DFT results

According to DFT (r2SCAN), Pr7Ni3 (space group P63mc) has a mean atomic volume of 28 Å³/atom.
At the DFT (r2SCAN) level, InPtPdLa (space group P-6m2, No. 187) shows a mean atomic volume of 22 Å³/atom.
At the DFT (r2SCAN) level, BiNdCa2O6 (space group R3, No. 146) shows a mean atomic volume of 15 Å³/atom.
According to DFT (r2SCAN), LaRbF4 (space group P4/mmm, No. 123) has a mean atomic volume of 18 Å³/atom. Experiment gives LaRbF4 (Pnma) a volume of 16.84 Å³/atom (295 K, diffraction).
According to DFT (r2SCAN), MoCa2SrO6 (space group P21/c, No. 14) has a mean atomic volume of 14 Å³/atom.
According to DFT (r2SCAN), Pd2InS3 (space group P-3m1) has a mean atomic volume of 19 Å³/atom.
According to DFT (r2SCAN), Na2PuSbS4 (space group P2/m) has a mean atomic volume of 23 Å³/atom.
At the DFT (r2SCAN) level, Co3ZnB2 (space group C2/m) shows a mean atomic volume of 9 Å³/atom.
According to DFT (r2SCAN), Fe2La3C6 (space group P21/m, No. 11) has a mean atomic volume of 15 Å³/atom.
At the DFT (r2SCAN) level, Mg2Pd3Ag (space group P-3m1) shows a mean atomic volume of 16 Å³/atom.
According to DFT (r2SCAN), BiSr2Rb3O6 (space group C2/m, No. 12) has a mean atomic volume of 18 Å³/atom.
At the DFT (r2SCAN) level, Zn9Cu2Ba (space group I41/amd, No. 141) shows a mean atomic volume of 16 Å³/atom.
According to DFT (r2SCAN), IrCoV2Si2 (space group Pm, No. 6) has a mean atomic volume of 14 Å³/atom.
At the DFT (r2SCAN) level, YAcAs2O8 (space group I-4, No. 82) shows a mean atomic volume of 13 Å³/atom.
At the DFT (r2SCAN) level, HfOsSi (space group Ima2) shows a mean atomic volume of 16 Å³/atom.
At the DFT (r2SCAN) level, Ag3Ca6Si5 (space group Cm, No. 8) shows a mean atomic volume of 23 Å³/atom.
According to DFT (r2SCAN), Ru3MnSc4 (space group I4/mmm, No. 139) has a mean atomic volume of 17 Å³/atom.
According to DFT (r2SCAN), BaSrAg2O4 (space group I4/mmm) has a mean atomic volume of 16 Å³/atom.
According to r2SCAN+U, MoThBa2O6 (space group I4/m, No. 87) has a mean atomic volume of 16 Å³/atom.
At the DFT (r2SCAN) level, YNbAsO (space group P4/nmm) shows a mean atomic volume of 18 Å³/atom.
According to DFT (r2SCAN), CeCuF5 (space group C2/c) has a mean atomic volume of 16 Å³/atom.
At the DFT (r2SCAN) level, Cs2VO4H (space group Cmc21) shows a mean atomic volume of 22 Å³/atom.
At the DFT (r2SCAN) level, Au2Cu3Ge (space group Cmmm, No. 65) shows a mean atomic volume of 14 Å³/atom.
At the DFT (r2SCAN) level, Au3Sr6P (space group P21/c, No. 14) shows a mean atomic volume of 35 Å³/atom.
At the DFT (r2SCAN) level, AlAuY (space group P-62m, No. 189) shows a mean atomic volume of 21 Å³/atom.
At the DFT (r2SCAN) level, In3NaF6 (space group Fm-3m, No. 225) shows a mean atomic volume of 16 Å³/atom.
At the DFT (r2SCAN) level, In3AgCa (space group P21/m, No. 11) shows a mean atomic volume of 25 Å³/atom.
According to DFT (r2SCAN), Pb6BAs5O20 (space group P-4, No. 81) has a mean atomic volume of 16 Å³/atom.
At the DFT (r2SCAN) level, La2Pt3AgAl4 (space group P-4m2) shows a mean atomic volume of 20 Å³/atom.
At the DFT (r2SCAN) level, AcAgK2F8 (space group P-1, No. 2) shows a mean atomic volume of 17 Å³/atom.
At the DFT (r2SCAN) level, YbGdLiS3 (space group C2/m, No. 12) shows a mean atomic volume of 21 Å³/atom.
According to DFT (r2SCAN), ZrNb (space group Pmmn) has a mean atomic volume of 21 Å³/atom.